Calculations on Si [P43212] with DFT-PBE yield a formation energy per atom of 0.17 eV per atom. Calculations on AgMnF₆ [P2/c] with r2SCAN+U yield a formation energy per atom of -2.04 eV per atom. Calculations on LuNiGa [Imm2] with DFT (r2SCAN) yield a formation energy per atom of -0.63 eV per atom. With r2SCAN+rVV10, we obtain for LaPdBi [P6₃/mmc] a formation energy per atom of -1.03 eV per atom. Calculations on CaUF6 [Amm2] with r2SCAN+U yield a formation energy per atom of -4.05 eV per atom. With DFT (r2SCAN), we obtain for U₆C₅As₃ [C2/m] a formation energy per atom of -0.63 eV per atom. Calculations on Sr₂MgUO₆ [I4/m] with DFT-PBE yield a formation energy per atom of -3.03 eV per atom. Calculations on MnRhGe [Ima2] with DFT-PBE yield a formation energy per atom of -0.34 eV per atom. With r2SCAN+U, we obtain for titanium orthosilicate (TiSiO₄) [I4₁/amd] a formation energy per atom of -3.09 eV per atom. With r2SCAN+U, we obtain for Ba₄Cu₃MnO₈ [P4₂/mmc] a formation energy per atom of -2.09 eV per atom. Calculations on K₂Mn₂FeS₄ [Ccc2] with DFT-PBE yield a formation energy per atom of -0.86 eV per atom. With r2SCAN+rVV10, we obtain for Tl₃SrInTe₃ [Fmm2] a formation energy per atom of -0.73 eV per atom. Calculations on Cs₂Cu₃Si₃P₆ [R32] with DFT (r2SCAN) yield a formation energy per atom of -0.30 eV per atom. With DFT (r2SCAN), we obtain for Yb₅Pb₃ [P6₃/mcm] a formation energy per atom of -0.65 eV per atom. Experimentally, it has a formation enthalpy of -462 kJ/mol (298 K, Knudsen effusion mass spectrometry). Calculations on Li3Lu3C2Cl4 [P-3m1] with DFT (r2SCAN) yield a formation energy per atom of -1.60 eV per atom. With HSEsol, we obtain for RbAuBrCl2 [I4/mmm] a formation energy per atom of -1.03 eV per atom.